TaMoSSe3 (P3m1, No. 156), under biaxial strain of -0.5% in the (0001) plane
functional: r2SCAN+rVV10
density of states within about 0.2 eV of the Fermi level: 0.419 states/eV per atom

NbAs (I41md, No. 109), under biaxial strain of -1.5% in the (100) plane
functional: DFT-PBEsol
volume: 17 Å³ per atom
measured: unstrained NbAs (I41md): volume 17.39 Å³/atom (diffraction)

Fe2Si (P-3m1, No. 164)
functional: DFT-PBE
volume: 11 Å³ per atom

cubic K2TeCl6 (Fm-3m), at 4 GPa
functional: GW (G0W0 from PBE)
calculated band gap: 3.4 eV

SnGeBi2Te5 (R3m, No. 160), under biaxial strain of -0.5% in the (0001) plane
functional: hybrid DFT (HSE06)
remark: doubtful: the gap is so narrow that the bands may be crossed or inverted
calculated smallest direct gap: 0.184 eV

2H-WSe2 (P63/mmc)
functional: GW (G0W0 from PBE)
calculated band gap: 1.2 eV
measured: band gap 1.2 eV (layer-type)

NaSr2SiI (P4mm, No. 99), under uniaxial strain of -2% in the [001] direction
functional: DFT (r2SCAN)
volume: 43 Å³ per atom

AlGaO3 (R3c), +2% biaxial strain in the (11-20) plane
functional: PBE+D3
calculated smallest direct gap: 3.352 eV
measured: AlGaO3 (alloy, R-3c): band gap 6.45 eV (film, XPS energy-loss onset)

W2SSeTe2 (P3m1), +3% biaxial strain in the (0001) plane
functional: HSE06@PBE
calculated band gap: 0.6 eV

PtNi3Ge2Si2 (Pm, No. 6), under biaxial strain of -1% in the (001) plane
functional: PET-OMat-S (machine-learned potential)
energy relative to the unstrained cell: 1.923 meV/atom
mean in-plane stress, positive in tension: -2.245 GPa

CdCl2-type NiCl2 (R-3m, No. 166), under biaxial strain of -1% in the (0001) plane
functional: PBE+D3(BJ)
volume: 19 Å³ per atom
measured: unstrained NiCl2 (R-3m): volume 20.31 Å³/atom (diffraction)

Pb2ZrTiO6 (Amm2, No. 38)
functional: DFT-PBE
calculated smallest direct gap: 2.293 eV

RuPdNi2Si4 (Pm)
functional: SevenNet-l3i5 (machine-learned potential)
remark: doubtful: it relaxed to a cell whose proportions differ from the given one's by over 8%
bulk modulus: 167 GPa

VPtNi (Pmmm, No. 47), under biaxial strain of +1.5% in the (001) plane
functional: DFT (r2SCAN)
density of states within about 0.2 eV of the Fermi level: 0.798 states/eV per atom

Mg6S5Se (P3m1, No. 156), under biaxial strain of +2% in the (10-10) plane
functional: SevenNet-0 (machine-learned potential)
volume: 24 Å³ per atom

LiNbO3-type MgSiO3
functional: DFT-PBEsol
lattice constant a: 4.846 Å
lattice constant c: 12.42 Å
density: 3.960 g/cm³
mean distance to the nearest neighbour: 1.811 Å
shortest distance from Si to its first shell of neighbours: 1.763 Å
longest distance from Si to its first shell of neighbours: 1.857 Å
measured: MgSiO3 (enstatite, Pbca): density 3.19 g/cm³ (initial density before shock)